La9In3N2 [P-3m1], neutral C interstitial, 28-atom cell by DFT (PBEsol) => N(E) within ~0.4 eV of E_F 0.741 states/eV per atom
In2Al5P3As4 [R3m], Sn substituting for P (next to 4 Al), 1 in 9 by DFT-LDA (remark: doubtful: it includes the strain energy of another functional's geometry) => substitutional energy 2.41 eV
intermetallic Sr₂In₂Al [C2/m], Alᵢ (q = 0) center, 30-atom cell, chemical potentials of the pure elements by PET-MAD-S 1.6 (machine-learned potential) => formation enthalpy 0.75 eV
Hf3Rh2CuGaAl2 [Amm2] by BEEF-vdW => N(E) within ~0.2 eV of E_F 0.279 states/eV per atom
cesium silver chloride (CsAgCl₃) [I4/mmm], v_Ag (q = 0) center (4-fold site), 40-atom cell, chemical potentials of the pure elements by SevenNet-l3i5 (machine-learned potential) => formation enthalpy 1.47 eV
NbW2Cu2Al4 [C2/m] by DFT (PBEsol) => N(E) within ~0.4 eV of E_F 0.683 states/eV per atom
intermetallic LaPdTl [P31m], Pb_Tl center, 1 out of 9 by DFT (PBEsol) => N(E) within ~0.4 eV of E_F 0.624 states/eV per atom
intermetallic Hf₇Ta [Im-3m] by SevenNet-0 (machine-learned potential) => ΔE_f 0.06 eV per atom
NiB4O7 [Cmcm], Ge substituting for B (site 2 of 2), 6.25% Ge by HSE06 hybrid DFT (remark: doubtful) => calculated width of the largest electronic gap close to E_F 1.331 eV
intermetallic Ti₇Sn₄ [R-3m] by DFT-LDA => N(E) within ~0.4 eV of E_F 1.082 states/eV per atom
VWAsP [Pmn21] by DFT (PBEsol) => Θ_D (elastic) 457.4 K
intermetallic Ta₄W₂Mo₃ [P-3m1], Hf_Ta center (next to 7 Mo, 4 Ta and 3 W), 25% Hf doping by DFT (PBEsol) => N(E) within ~0.4 eV of E_F 0.776 states/eV per atom
CGe₂Si₃Sn₂ [Pm] by r2SCAN meta-GGA => N(E) within ~0.4 eV of E_F 0.099 states/eV per atom, E_mix (ref. Ge₄Si₃C and Sn₄Si₃C, both R3m) 27.09 meV per atom
yttrium scandium nitride (Y₃Sc₅N₈) [P2/m], Sc_Y (q = 0) center (site 3 of 3), 32-atom cell, chemical potentials of the pure elements by DFT-LDA (remark: doubtful: it includes the strain energy of another functional's geometry) => formation enthalpy -0.20 eV
AgF (argentous fluoride) [P6₃/mmc] by optPBE-vdW => N(E) within ~0.4 eV of E_F 0.555 states/eV per atom
copper zinc fluoride (CuZnF₅) [C2/c], v_F (q = 0) center (site 3 of 3), 28 atoms per supercell by r2SCAN meta-GGA (remark: not the ground state) => cell spin magnetic moment 7 μB, largest single-site spin moment (m_max) 1.183 μB
ordered Cs₂As₀.₅P₂.₅ [Cm] by PBEsol+D3(BJ) => ΔE_f -0.56 eV per atom
lithium scandium ruthenium oxide (LiSc₂RuO₆) [P2₁/c], v_Ru (q = 0) center, 40 atoms per supercell by vdW-DF2 (remark: not the ground state) => calculated HOMO-LUMO gap 0.000 eV
YNi4GaAl2 [R-3m], (11-20) surface, 8.0 Å film by HISS => N(E) within ~0.2 eV of E_F 0.382 states/eV per atom
LaInPo2 [Amm2] by PET-MAD-S 1.6 (machine-learned potential) => lowest zone-centre optic mode frequency (negative when imaginary) 14.03 cm^-1
zirconium titanium cobalt germanide (ZrTi₃Co₄Ge₄) [Cm] by DFT (PBEsol) => ΔE_f -0.64 eV per atom
TiSn3SAsSe6 [Cm], close pair by r2SCAN+D3(BJ) => N(E) within ~0.4 eV of E_F 0.284 states/eV per atom
aluminum zirconium titanium oxide (Al₄Zr₂TiO₁₂) [R-3] by SevenNet-l3i5 (machine-learned potential) => average volume per atom 10.3 A^3/atom
intermetallic Au₆Cu₅ [Immm] by HSEsol => N(E) within ~0.4 eV of E_F 0.233 states/eV per atom
strontium antimonide (Sr₂Sb) [I4/mmm], (100) surface plane, 12.4 Å slab by DFT-LDA => workfunction 2.79 eV
intermetallic Ru₂CoNi₂Al₃ [R3m], (11-20) surface plane, 4.1 Å slab by HSE06 hybrid DFT => net magnetic moment μ 0.52 μB per atom
Sr₂IrO₄ (distrontium iridium tetroxide) [I4/mmm] by r2SCAN meta-GGA => average volume per atom 13.8 A^3/atom [expt.: Sr2IrO4 (I41/acd): volume = 13.89 Å³/atom (diffraction)]
intermetallic RuNi₄ [Immm], (001) surface plane, 6.2 Å slab by r2SCAN-L => workfunction 4.12 eV
C₂Hf₂N₃Nb₃ [C2/m], (100) surface plane, 4.6 Å slab by HSE06 hybrid DFT (remark: doubtful: it includes the strain energy of another functional's geometry) => E_surf 3.92 J m-2
intermetallic Ti₇Cr₆ [R-3m], (10-11) surface plane, 12.3 Å slab by r2SCAN meta-GGA => average nearest-neighbor distance 2.457 angstrom, film thickness (nucleus to nucleus) 11.60 angstrom, minimum distance between any two atoms 1.941 angstrom
Al₂As₅Ga₄P [R3] by PET-OMat-S (machine-learned potential) => ΔE_f -0.39 eV per atom
AsBiHf₄P₂ [P-6m2], (11-20) surface plane, 9.3 Å slab by HISS => workfunction 4.04 eV